r2SCAN predicts that GdHO (P4/nmm) has a shear modulus of 53 GPa and a Young's modulus of 134 GPa. r2SCAN gives In2Ge2O7 (Fd-3m) a shear modulus of 98 GPa and a Young's modulus of 257 GPa. r²SCAN+rVV10 gives K6FeSb5S12 (C2) a shear modulus of 9 GPa and a Young's modulus of 23 GPa. r2SCAN gives TiTa2O3 (P4/mmm) a shear modulus of 161 GPa and a Young's modulus of 403 GPa. r2SCAN predicts that MgZn5Ti12O30 (P1) has a shear modulus of 69 GPa and a Young's modulus of 183 GPa. r²SCAN+U gives Ti24Ta2O53 (C2) a shear modulus of 60 GPa and a Young's modulus of 165 GPa. r2SCAN predicts that Zr2Ta2C3 (C2/m) has a shear modulus of 150 GPa and a Young's modulus of 367 GPa. r2SCAN gives Ti9GeS16 (P-3m1) a shear modulus of 51 GPa and a Young's modulus of 121 GPa. r2SCAN gives Ta7Nb12N20 (P-6m2) a shear modulus of 223 GPa and a Young's modulus of 549 GPa. r2SCAN predicts that Sc4ZrNb3Al6 (P6mm) has a shear modulus of 83 GPa and a Young's modulus of 200 GPa. r2SCAN predicts that LaLu2O3N (Pnma) has a shear modulus of 72 GPa and a Young's modulus of 185 GPa. r2SCAN gives monoclinic Sr2SiO4 a shear modulus of 50 GPa and a Young's modulus of 127 GPa. r2SCAN predicts that CrB2 (P6_3/mmc) has a shear modulus of 252 GPa and a Young's modulus of 585 GPa. Measurements on CrB2 (P6/mmm) find a shear modulus of 175 GPa (single crystal, 300 K, rectangular parallelepiped resonance) and a Young's modulus of 422.5 GPa (single crystal, 300 K, rectangular parallelepiped resonance). r2SCAN predicts that RbTaNb2O8 (P2/c) has a shear modulus of 33 GPa and a Young's modulus of 87 GPa. r²SCAN+rVV10 predicts that BaNiO2 (Cmcm) has a shear modulus of 46 GPa and a Young's modulus of 119 GPa. r²SCAN+rVV10 gives Sr12Ca4BiAs3Te10 (Pm) a shear modulus of 22 GPa and a Young's modulus of 56 GPa.